Simulation summary

[mBJ] scrutinyite (lead dioxide), sheared by +3.6% between the [001] and [100] axes (remark: doubtful: so small a gap may close between the k-points): calculated band gap = 0.10 eV; vs expt.: unstrained PbO2 (β, P42/mnm): optical gap 1.7 eV
[optB88-vdW] wurtzite GaP [P63mc], +1.5% biaxial strain in the (10-10) plane, other dimensions held: calculated band gap = 1.18 eV; vs expt.: GaP (wurtzite, P63mc): band gap 2.13 eV (nanostructure, 4 K)
[MS-B86bl] Ga7As2Sb5 [R3m], at the lattice parameters of In7As2Sb5: calculated band gap = 0.00 eV
[OFR2] NbVTa2 [Fm-3m], at the lattice parameters of NbVMo2: calculated band gap = 0.00 eV
[r2SCAN] Rb3I2Cl [Cmcm]: calculated band gap = 4.40 eV
[PBEsol] rock-salt aluminum nitride, under uniaxial strain of -1.6% in the [111] direction: calculated band gap = 4.35 eV; vs expt.: unstrained AlN (wurtzite, P63mc): band gap 6.2 eV (300 K, direct)
[DD-r2SCANH] Li4OBr2 [I4/mmm]: calculated band gap = 7.71 eV
[evGW0@r2SCAN] Pb2Hg3Te5 [I-4m2]: calculated band gap = 0.79 eV